According to r2SCAN, KAuSn [No. 139] has a calculated density of 6.51 g/cm^3, a signed distance to the hull of all other phases (positive above) of 31 meV atom⁻¹, a cohesive energy per atom of 2.86 eV per atom and a total DOS at the Fermi energy of 0.19 per eV per atom.
At the r2SCAN level, SrGa₂B₂O₇ [No. 63] shows a bulk elastic modulus of 92 GPa.
According to r²SCAN, from the optical spectrum, Ni₆ZnSn [No. 225] has an intraband plasma frequency of 3.74 eV.
At the r2SCAN level, cubic zirconium nitride shows an electrical resistivity of a square nanowire 8 nm wide at 300 K (r2SCAN, with any SOC correction) of 20.8 μΩ-cm, an electron Drude lifetime τD at T = 300 K from r2SCAN, with spin–orbit correction if any of 4.3 fs, a Ziman resistivity ρe-ph at T = 77 K (r²SCAN plus SOC correction, if any) of 1.39 μΩ-cm, an intraband plasma energy at the r2SCAN level of 8.90 eV, a temperature coefficient of the phonon-limited resistivity at 300 K (r2SCAN, with any spin-orbit correction) of 0.421 % per K and a resistivity along the most resistive direction divided by that along the least resistive (r²SCAN, any spin-orbit correction included) of 1.00. Measurements on ZrN (Fm-3m) find a plasma energy of 8.08 eV (film, Drude-Lorentz fit to a published dielectric function).